Computed values

When Cd2CaAs2 (space group P-3m1, no. 164) (+1.5% equibiaxial strain in (0001)) is calculated with PBE0, the calculated E_gap is 1.36 eV.

When Ba3Ti2SnO9 (space group Cmmm) (+2.25% shear strain between [010] and [100]) is calculated with GGA-PBE, the calculated E_gap is 2.23 eV.

When tetragonal tungsten silicide (space group I4/mmm, no. 139) ((001)-plane biaxial strain: -3.6%, cell clamped out of plane) is calculated with LDA, the calculated E_gap is 0.00 eV. Measurements on WSi2 (hexagonal, P6222) find a band gap of 0.4 eV (film, from temperature dependence of resistivity, resistivity versus temperature).

When SnSi2C3 (space group I-4m2, no. 119) is calculated with PBE0@PBE, the calculated E_gap is 2.56 eV.

When TaScBa2O6 (space group P4/mmm, no. 123) (+0.5% equibiaxial strain in (110)) is calculated with MS2, the calculated E_gap is 1.12 eV. In the lab, unstrained TaScBa2O6 (Fm-3m) shows a band gap of 4.66 eV (powder, diffuse reflectance).

We ran rev-vdW-DF2 on SnCdPbTe4 (space group R3m, no. 160) (ε = -4.5% along [0001], all other strain components zero) and found that its calculated E_gap is 0.00 eV.

We ran HSE06 on ScGe2SbSe5 (space group P3m1) and found that its calculated E_gap is 0.95 eV.

When ZrPtP2Cl2 (space group Pm) is calculated with r2SCAN+rVV10, the calculated E_gap is 0.20 eV.

We ran PBE0 on Hf2N2O (space group I4/mmm, no. 139) and found that its calculated E_gap is 3.74 eV.

When SnPbS2 (space group R-3m, no. 166) is calculated with PBE0, the calculated E_gap is 0.93 eV. Measurements on SnPbS2 (Pnma) find an optical gap of 1.05 eV.

When Zn4CdMgO6 (space group P2/m, no. 10) (+1.6% equibiaxial strain in (001)) is calculated with HSE06@PBE, the calculated E_gap is 2.24 eV.

When Ga3AlAs4 (space group Cm) (+1% biaxial strain in the (001) plane, other dimensions held) is calculated with GLLB-SC, the calculated E_gap is 1.18 eV. In experiments on Ga0.75Al0.25As (alloy, F-43m), the band gap is 1.81 eV (film, 300 K, direct, reflectivity).